Calculated properties

With a hybrid's calculation of manganese's light (HSE06 ΔSCF on r2SCAN+U's structure, scaled to measurement), we obtain for the calcium titanium oxide Ca2TiO4 (Pbam) a photon energy of Mn(II) emission of 1.384 eV.
Calculations on the (10-10) face of tantalum gallium carbide Ta4GaC3 (P63/mmc) with BEEF-vdW, on RPBE's structures yield an energy of adsorption E_ad of hydrogen at the BEEF-vdW level of -0.12 eV.
Calculations on Bi3SbTe6 (P21/m) with r²SCAN yield an average volume per atom of 37 Å³ per atom.
Calculations on wurtzite MgTe (P63mc) with the study of doping limits (r2SCAN+rVV10, against HSE06's band edges) yield an n-type Fermi-level pinning position below the conduction band edge of 0.03 eV, a VBM-referenced Fermi energy at the hole-doping limit of 0.21 eV and a larger of the n-type and p-type doping limits of 0.21 eV.